DFT results

compound & space group & system & functional & remark & result & lab value \\
\hline
C15 ScAl$_2$ & Fd$\bar{3}$m & P = 2.5 GPa & DFT (PBE) & - & volume 17.7 Å^3/atom & - \\
PbTiO$_3$ (PTO) & Imma & - & DFT (r2SCAN) & - & volume 12.2 Å^3/atom & PbTiO3 (P4mm): volume = 12.62 Å³/atom (298 K, diffraction) \\
alpha-germanium & - & - & DFT (PBE) & - & volume 23.9 Å^3/atom & volume = 22.63 Å³/atom (diffraction) \\
Sr$_2$ZrTiO$_6$ & Amm2 & P = 2 GPa & DFT (PBEsol) & - & volume 13.0 Å^3/atom & - \\
InB7P8 & P-6m2 & - & PBE+D3(BJ) & - & formation enthalpy 0.27 eV atom⁻¹ & - \\
Bi$_2$PbTiO$_6$ & Pmm2 & - & MACE-MPA-0 (machine-learned potential) & - & formation enthalpy -1.80 eV atom⁻¹ & - \\
Ag$_2$CuO$_3$ & C2/c & +4.5% axial strain in the [100] direction & MACE-MPA-0 (machine-learned potential) & - & elastic strain energy 4.027 meV/atom; tension-positive uniaxial stress 2.135 GPa & - \\
Zn$_7$CdS$_8$ & P3m1 & - & DFT (PBE) & - & mass per unit volume 4.108 g/cc; mean nearest-neighbour distance 2.369 Å; a-axis length 7.781 Å; c 6.373 Å; ⟨d$_{NN}$⟩ (Cd site, 4-fold coordination) 2.523 Å & - \\
TaSi3C2Ge2 & Cm & - & DFT (PBEsol) & - & volume 14.0 Å^3/atom & - \\
AgTe & Pnma & -3.6% biaxial strain in the (001) plane, other dimensions held & DFT (PBE) & - & mean nearest-neighbour distance 2.797 Å; minimum first-shell distance around Te 2.782 Å; longest Te bond length in the first coordination shell 3.238 Å & - \\
Sr$_4$ScNbO$_8$ & C2/m & - & DFT (PBE) & - & a-axis length 13.40 Å; length of lattice vector b 4.047 Å; c 8.118 Å; mass per unit volume 4.879 g/cc; mean nearest-neighbour distance 2.147 Å; conventional unit-cell parameter β 107.7 ° & - \\
mu-Nb$_6$Co$_7$ & - & biaxial ε$_∥$ = +3%, (0001) plane & DFT (LDA) & - & electronic DOS in a window of about ±0.4 eV centered on the Fermi energy 1.257 states/eV per atom; spin polarisation of the electronic states near the Fermi level -5.53 %; largest local magnetic moment (spin contribution) 0.905 μ_B & - \\
NaAgTe & P4/nmm & - & DFT (PBE) & - & incompressibility 29 GPa & - \\
Al$_4$PAs$_3$ & Pmm2 & biaxial ε$_∥$ = +2%, (001) plane & PET-MAD-S 1.6 (machine-learned potential) & - & elastic strain energy 5.909 meV/atom; mean in-plane stress σ$_∥$ (positive = tensile) 2.088 GPa & - \\
FeCoAs$_2$ & Pmn2$_1$ & biaxial ε$_∥$ = +1.2%, (001) plane & DFT (PBEsol) & doubtful & electronic DOS in a window of about ±0.2 eV centered on the Fermi energy 0.377 states/eV per atom & - \\
MnFe$_2$Co$_4$Ni$_5$ & Pmmm & P = 8 GPa & DFT (PBE) & - & calculated energy band gap 0.00 eV & - \\